HISS+SOC predicts that a (0 0 1)-oriented surface of Ta-Nb compound TaNb2 [I4/mmm] (14.8 Å thick layer) has a calculated band gap of 0.0 eV.
HSE06 gives ZnHg3S2Se2 [C2] a calculated band gap of 0.7 eV.
HSEsol predicts that a nanosheet of SiBiTe3 [P-31m] (2-layer slab) has a calculated band gap of 1.6 eV. Experiment gives bulk SiBiTe3 (R-3) a band gap of 0.25 eV (infrared absorption edge).
LDA predicts that rhodium bismuth sulfide (RhBiS) [P213] has a calculated band gap of 0.6 eV.